formula, symmetry, case, method, remark, result, experiment
HfTeSe4, -, "Cl substituting for Se (next to 2 Hf and 1 Te) in a sheet, 1 in 24", PBEsol, -, E_vac − E_F 4.49 eV, -
ZrTiN2, P4mm, -, MGGAC, -, D(E) averaged from about 0.4 eV below to about 0.4 eV above E_F 0.391 states/eV per atom, -
Fe4Co3PtNi2, P4mm, "(110) surface, 4.0 Å film", PBEsol, -, surface energy 2.32 J m⁻², -
FeAl5(001) surface, Pmma, thickness t = 20.8 Å, LDA, -, D(E) averaged from about 0.2 eV below to about 0.2 eV above E_F 0.430 states/eV per atom, -
Sr2NiCu3Si2, P3m1, "neutral boron interstitial (B_i), periodic cell with 32 atoms", r2SCAN+rVV10, -, D(E) averaged from about 0.4 eV below to about 0.4 eV above E_F 0.363 states/eV per atom, -
Pt2NiCu5, Pmmm, "neutral copper on the platinum site (Cu_Pt), periodic cell with 32 atoms", r2SCAN, -, D(E) averaged from about 0.4 eV below to about 0.4 eV above E_F 0.760 states/eV per atom, -
Ti2NbSi2, P4/mbm, "scandium-on-titanium substitution (Sc_Ti), 1 out of 12", SevenNet-0 (machine-learned potential), -, substitution energy E_sub 0.28 eV, -
Sc3PtC, Imma, "neutral scandium on the platinum site (Sc_Pt), 30-site supercell, all Δμ = 0 relative to the elemental phases", r2SCAN+SOC, doubtful: it includes the strain energy of another functional's geometry, formation energy 3.74 eV, -
Ge3Se4(110) surface, C2/m, thickness t = 14.3 Å, PBEsol, -, E_vac − E_F 5.00 eV, -
SnGe5Se3Te3, Cm, "arsenic-on-selenium substitution (As_Se) (next to 6 Ge), 1 out of 9", PBEsol, -, calculated HOMO-LUMO energy gap ΔE_HL 0.000 eV; calculated largest spacing between adjacent energy levels near the Fermi level 0.278 eV, -
KTe, P6_3/mmc, -, HSE06, -, cell parameter a 5.626 Å; lattice constant c 12.48 Å; crystal density 3.237 g/cm3; mean nearest-neighbor separation 3.199 Å; separation of the closest pair of atoms 2.792 Å, "a = 5.654, c = 12.339 Å (diffraction)"
MgZr2Rh, P4mm, -, PET-OMAD-S (machine-learned potential), -, C44 59.77 GPa; polycrystalline Poisson's ratio ν (Hill average) 0.275; polycrystalline longitudinal elastic wave velocity v_l 4.722 km s⁻¹; transverse elastic wave velocity in the polycrystal 2.629 km s⁻¹; Debye temperature from elastic constants 325.9 K, -
HfSeTe, -, sheet, PBEsol, -, D(E) averaged from about 0.4 eV below to about 0.4 eV above E_F 0.200 states/eV per atom, -
MgSc2Ir(110) surface, P4/mmm, thickness t = 17.6 Å, r2SCAN, -, mean nearest-neighbor separation 2.798 Å; slab thickness between the outermost nuclei 15.99 Å; separation of the closest pair of atoms 2.600 Å, -
Hf4Si3Ge, Pm-3m, -, RPA@r2SCAN, -, ΔH_mix relative to HfSi (Fm-3m) and HfGe (Fm-3m) -9.923 meV/atom, -
SnMoSe4, Cm, "sheet, 4 layers", rVV10, -, E_vac − E_F 5.49 eV, -